Calculated properties

PBE predicts that Al2S3 (space group R-3c) (+1% biaxial strain in the (0001) plane) has a cell volume per atom of 18 Å³/atom.
HSE03 gives a sheet of GeSe a conduction band minimum below the vacuum level of 3.2 eV.
GW (G₀W₀@PBE) gives ordered Ge0.5Si0.5O2 (space group Cmmm) (+1.5% isotropic strain within the (001) plane) a theoretical bandgap energy of 5.3 eV.
PBE gives MnFe2Co2 (space group Fmmm) (-3% isotropic strain within the (001) plane) a lattice parameter a of 2.708 angstrom, a unit cell dimension b of 3.882 angstrom, a c lattice constant of 20.49 angstrom, a density ρ of 8.773 g cm⁻³, a mean NN distance of 2.367 angstrom and a d_min(Mn–first shell) of 2.367 angstrom.
PBEsol predicts that YAl4N5 (space group I4/mmm) has a hole effective mass mh* harmonically averaged over directions of 0.252 m0, a G_VRH of 155.6 GPa, a polycrystalline Young's modulus (Hill) of 374.7 GPa, an elastic tensor component C11 of 425.6 GPa and an elastic tensor component C12 of 48.73 GPa.
LDA predicts that In3B5N8 (space group P3m1) (remark: doubtful: it includes the strain energy of another functional's geometry) has an E_form of -0.1 eV per atom.
PBEsol gives CdMnSSe (space group Cm) (+3.6% [010]/[001] shear strain) a net magnetization of 0.0 μB per atom.
In experiments on K (Im-3m), the bulk modulus is 3.33 GPa (cubic, 298 K). AM05 gives potassium (space group Im-3m) a bulk modulus B0 of 7 GPa.
MACE-MPA-0 (machine-learned potential) predicts that Mg2TiGeO6 (space group R3) (biaxially strained by +1.5% in the (0001) plane, cell otherwise fixed) has an energy difference ΔE with respect to the unstrained lattice of 6.240 meV/atom and an average of the two in-plane principal stresses (tension taken as positive) of 6.278 GPa.
In the lab, Mg2Sn (Fm-3m) at ambient pressure shows a volume of 25.80 Å³/atom (diffraction). r2SCAN predicts that antifluorite magnesium stannide (space group Fm-3m) (4.5 GPa) has a cell volume per atom of 24 Å³/atom.
GFN1-xTB (tight binding) gives boron nitride (space group P-6m2) (-1% isotropic strain within the (0001) plane) a lowest zone-centre optic mode frequency (negative when imaginary) of 10.66 1/cm.
PBE predicts that PZT 50/50 (space group Pmm2) has a cell volume per atom of 14 Å³/atom.
PBEsol predicts that ordered Ga0.5Al0.5As (space group P3m1) has a cell volume per atom of 23 Å³/atom.
PBE+SOC gives a sheet of TiSTe (+1% biaxial strain in its plane) a theoretical bandgap energy of 0.0 eV.
Measurements on unstrained MgTiO3 (R-3) find a band gap of 3.7 eV (298 K). HSEsol predicts that magnesium titanate (space group R3c) (with the lattice vectors of MgSiO3) has a theoretical lowest direct band-gap energy E_dir of 5.503 eV.
Measurements on YTaO4 (M' monoclinic, P2/c) find a formation enthalpy of -2067 kJ/mol (powder, 298 K, oxide melt solution calorimetry with literature oxide enthalpies). LDA predicts that yttrium tantalate (space group C2/m) (remark: doubtful: it includes the strain energy of another functional's geometry) has an E_form of -3.5 eV per atom.
MACE-MPA-0 (machine-learned potential) gives SrAl2Si2 (space group P-3m1) (2 GPa) a cell volume per atom of 22 Å³/atom.
PBEsol predicts that Cs2MoNaF6 (space group Fm-3m) has a net magnetization of 0.3 μB per atom.
PBEsol predicts that In2AlPAs2 (space group Cm) (8 GPa) has a theoretical bandgap energy of 1.1 eV.
PBE gives Tm2Cu9Mn3P7 (space group Pm) an E_form of -0.4 eV per atom.
Experimentally, SiO2 (P42/mnm) has a shear modulus of 220 GPa (stishovite), a Young's modulus of 536.2 GPa (single crystal, Hill average of measured single-crystal constants), a C11 of 453 GPa (stishovite (rutile structure), 298 K) and a C12 of 199 GPa (single crystal, Brillouin scattering). PBEsol gives stishovite (silica) (space group P4_2/mnm) (remark: doubtful: the result may have an error that comes from the set-up or the analysis) a G_VRH of 135.8 GPa, a polycrystalline Young's modulus (Hill) of 351.4 GPa, an elastic tensor component C11 of 319.5 GPa and an elastic tensor component C12 of 282.4 GPa.
PET-MAD-S 1.6 (machine-learned potential) gives C5Ge2Si5 (space group Pmm2) a bulk modulus B0 of 165 GPa.
In the lab, SrTiO3 (Pm-3m) shows a bulk modulus of 174 GPa. PBE predicts that strontium titanate (space group R3m) has a bulk modulus B0 of 130 GPa.
LDA gives Fe3Co2Ni (space group P4/mmm) (+3% [001] uniaxial strain) a theoretical bandgap energy of 0.0 eV.